First-principles data

TaWSSe₃ in P3m1, #156, substitutional iron impurity at the tungsten site, 1/4 substitution
functional: rVV10
density of states within about 0.4 eV of the Fermi level: 0.514 states/eV per atom
spin polarisation near the Fermi level: 17.72 %
net spin moment of the cell: 2.006 μB
largest spin moment on one atom: 1.892 μB

Ba₂HfO₄ (001) in I4/mmm, #139, 13.6 Å slab
functional: DFT-PBE
surface energy: 0.50 J/m2

NbMoCo6 in P-6m2, Pt substituting for Co (site 2 of 2), 1 in 18
functional: DFT-r2SCAN
density of states within about 0.4 eV of the Fermi level: 0.670 states/eV per atom
spin polarisation near the Fermi level: -15.29 %
net spin moment of the cell: 9.972 μB
largest spin moment on one atom: 0.949 μB

Co₄Cu (001) in Immm, #71, 18.2 Å slab
functional: DFT-PBE
work function: 4.01 eV

Hf₃AlC in Cmcm, #63
functional: DFT-r2SCAN
formation energy: -0.72 eV/atom

CdZnO2 in R3m, (11-20) surface, 6.7 Å film
functional: SevenNet-0 (machine-learned potential)
surface energy: 0.60 J/m2

Hf₂Ta₃C₅ in Immm, #71, neutral tantalum vacancy defect (site 2 of 2), periodic cell with 30 atoms
functional: DFT-PBEsol
mean outward shift of the defect site's first shell of neighbours: 0.050 Å
largest shift of a host atom: 0.072 Å

ordered Cd₀.₅Hg₀.₅S₀.₅Se₀.₅ (112̄0) in P3m1, #156, 4.2 Å slab
functional: MACE-MPA-0 (machine-learned potential)
surface energy: 0.14 J/m2

YScInN3 in Imm2
functional: DFT-PBEsol
remark: doubtful: it includes the strain energy of another functional's geometry
formation energy: -1.44 eV/atom

orthorhombic Cd₂SnO₄ (010), 10.0 Å slab
functional: DFT (LDA)
ionization energy: 6.29 eV

BiCrO₃ in R32, #155
functional: DFT-PBE
largest spin moment on one atom: 2.839 μB
observed: BiCrO3 (C2/c): ordered moment 2.55 μB (for Cr, by neutron diffraction)

Pd4SnPbGe2 in Cc
functional: DFT-r2SCAN
calculated band gap: 0.00 eV